Computed values

dimorphite (As4S3) (Pnma) / evGW0 / calculated E_gap: 3.5 eV
Li2IrB2 (P4/mbm) / r2SCAN / calculated E_gap: 0.0 eV
LaCu16Zn7AlGe7S32 (Cm) / B3LYP / calculated E_gap: 1.6 eV
Be(HCO3)2 (beryllium hydrogen carbonate) (C222_1) / HSE06 / calculated E_gap: 7.9 eV
SrFeO4 (strontium ferrate(VI)) (I4_1/a) / HSE06 / calculated E_gap: 3.1 eV
CaCuSb (P4/nmm) / HSE06 / calculated E_gap: 0.0 eV
Ru2RhGe3 (P2_12_12_1) / r2SCAN / calculated E_gap: 0.0 eV
CsRbBa2Zr2Nb2O12 (P-4m2) / HSE06 / calculated E_gap: 3.7 eV
Li3Cd20VSe24 (R3) / HSE06 / calculated E_gap: 1.3 eV
Sr4Zr2GeSiO12 (R-3) / r2SCAN / calculated E_gap: 4.6 eV
IrIn15Sb16 (I-4m2) / HSE06 / calculated E_gap: 0.0 eV
GaAl3O6 (C2/m) / HSE06 / calculated E_gap: 5.7 eV; vs measured: GaAl3O6 (alloy, R-3c): band gap 7.88 eV (film, XPS energy-loss onset)
BaO3 (P-42_1m) / r2SCAN / calculated E_gap: 2.8 eV
Y2PtTe2 (Pnma) / HSE06 / calculated E_gap: 0.0 eV
BCN (Cc) / HSE06 / calculated E_gap: 1.9 eV
CsNbOF4 (C2) / DD-RSH-CAM with spin-orbit coupling / calculated E_gap: 9.2 eV
KAlTi2N4 (R-3m) / HSE06 / calculated E_gap: 2.3 eV
Y3O4I (P4/mmm) / HSE06 / calculated E_gap: 3.0 eV
Cu4In3AlSe8 (P1) / HSE06 / calculated E_gap: 1.1 eV; vs measured: CuIn0.75Al0.25Se2 (alloy, I-42d): band gap 1.25 eV (film, long-wavelength edge of solar-cell quantum efficiency)
delafossite cuprous aluminate (R-3m) / DD-r²SCANH with spin-orbit coupling / calculated E_gap: 4.0 eV
Cs7AsTe2 (Cm) / HSE06 / calculated E_gap: 1.0 eV
Li4Mg24Zn8Hf3O40 (P1) / HSE06 / calculated E_gap: 5.2 eV
Mg7Be15In2Te24 (P1) / r2SCAN / calculated E_gap: 0.6 eV
Bi9AuNb4W4O36 (Pm) / HSE06 / calculated E_gap: 2.5 eV
Cu2Al2Si3P4Se4 (P-4) / HSE06 / calculated E_gap: 1.9 eV
Sn2(CN2)3 (R-3c) / HSE06 / calculated E_gap: 2.6 eV
SrSiBH (P3m1) / G0W0 with spin-orbit coupling / calculated E_gap: 0.9 eV
GaAsO4 (gallium orthoarsenate) (Pnma) / HSE06 / calculated E_gap: 4.7 eV
TcSn15Ge32Si16 (P-4) / r2SCAN / calculated E_gap: 0.3 eV
SnSe2 (tin(IV) selenide) (Pnma) / r2SCAN / calculated E_gap: 0.9 eV; vs measured: SnSe2 (phase not stated): band gap 1.0 eV (indirect, bulk)
SrNb4C4 (I4/m) / r2SCAN / calculated E_gap: 0.0 eV
AgCd3InTeSe4 (Cm) / HSE06 / calculated E_gap: 1.0 eV